1. pyrochlore Y2Ir2O7: r2SCAN electrons per atom (filled shells, Y 4d) 1.1, band centre from the Fermi level (filled shells, Y 4d) -4.71 eV, electrons per atom (filled shells, Ir 5d) 6.7, band centre from the Fermi level (filled shells, Ir 5d) -3.24 eV, electrons per atom (filled shells, O 2p) 4.9, band centre from the Fermi level (filled shells, O 2p) -4.47 eV
2. Y2ScZrAs4 (space group P2/m): r2SCAN bulk modulus 95 GPa
3. K2UBrCl6 (space group P1): r2SCAN+U nearest neighbours (U–Cl) 2.51 Å, nearest neighbours (K–Br) 3.09 Å
4. Sr2Cu2S3 (space group C2/m): r2SCAN formation energy -1.40 eV/atom
5. Yb4Rh7Sb6 (space group Im-3m): r2SCAN interband ε2 (0.5 eV) 61, interband ε2 (0.75 eV) 38, interband ε2 (1 eV) 35, interband ε2 (1.25 eV) 28, interband ε2 (1.5 eV) 25, interband ε2 (2 eV) 19
6. Cd2GeBr6 (space group P-31m): r2SCAN+rVV10 formation energy -0.88 eV/atom
7. BaPd3As (space group P4/nmm): r2SCAN states at the Fermi level per eV per atom of its element (Ba 5d) 0.17, states at the Fermi level per eV per atom of its element (Pd 4d) 0.45, states at the Fermi level per eV per atom of its element (As 4s) 0.015, states at the Fermi level per eV per atom of its element (As 4p) 0.75
8. K3La2ScSe6 (space group C2/m): r2SCAN+rVV10 shifted to the HSE06 gap onset of direct absorption at 1 per μm 3.25 eV, theoretical onset above band gap 0.49 eV, onset of direct absorption at 10 per μm 3.38 eV, direct absorption at 589 nm 0.00 per μm, efficiency of an ideal solar cell 0.5 μm thick by direct absorption 2.2 %
9. LiFeW2O8 (space group C2/c): r2SCAN+U volume 10.9 Å³/atom [experiment: volume 10.83 Å³/atom (293 K, diffraction)]
10. Zr4Ni2Ga5 (space group P2/m): r2SCAN field gradient Vzz (Ni) 6.04 ×10²¹ V/m², field gradient's asymmetry (Ni) 0.50, quadrupole coupling size (Ni) 23.7 MHz, highest NQR line (Ni) 12.3 MHz
11. BaCaSnSb2 (space group Cmc21): r2SCAN+rVV10 elastic constant (C11) 59.8 GPa, elastic constant (C12) 29.8 GPa, elastic constant (C13) 25.9 GPa, elastic constant (C22) 51.7 GPa, elastic constant (C23) 18.5 GPa, elastic constant (C33) 41.7 GPa
12. FeRh2Ir (space group I4/mmm): r2SCAN states at the Fermi level per eV per atom of its element (Fe 3d) 0.46, states at the Fermi level per eV per atom of its element (Rh 4d) 0.48, states at the Fermi level per eV per atom of its element (Ir 5d) 0.53